{"formula": "orthorhombic Li2CoCl4", "sg": "Cmmm", "case": "biaxially strained by -3% in the (001) plane", "xc": "PBEsol", "magnetic moment [μB/atom]": 0.4, "experimental value": "unstrained Li2CoCl4 (Cmmm): saturation moment per atom = 0.34 μB (powder, in a saturating field, 2.5 K, SQUID magnetisation at 70 kOe)"}
{"formula": "Al6NP3Sb2", "sg": "P3m1", "case": "at 4.5 GPa", "xc": "PBE", "volume [Å³/atom]": 21}
{"formula": "cubic perovskite strontium zirconate", "xc": "HSEsol", "theoretical band gap [eV]": 4.8}
{"formula": "TiSSe", "case": "2D slab, in-plane strain: -2.4%, biaxial", "xc": "BLYP", "remark": "doubtful", "work function [eV]": 5.1}
{"formula": "Al3As2PO12", "sg": "C2", "case": "+0.8% uniaxial strain along [001]", "xc": "PBE", "remark": "doubtful", "hole mass (harmonic mean over directions) [m_e]": 7.869}
{"formula": "tetragonal Ga2AlP3", "sg": "I-4m2", "xc": "PET-MAD-S 1.6 (machine-learned potential)", "elastic constant C44 [GPa]": 62.99, "Poisson's ratio (Hill average)": 0.245, "Vickers hardness (empirical estimate) [GPa]": 7.310, "longitudinal speed of sound in a polycrystal [km/s]": 6.372, "transverse speed of sound in a polycrystal [km/s]": 3.703, "elastic Debye temperature [K]": 448.2}
{"formula": "cubic TiCrCo4", "sg": "F-43m", "case": "biaxially strained by -0.75% in the (001) plane", "xc": "PBEsol", "magnetic moment [μB/atom]": 1.1}
{"formula": "ordered VS1.5Se0.5", "case": "2D slab", "xc": "PBE", "remark": "doubtful", "work function [eV]": 5.1}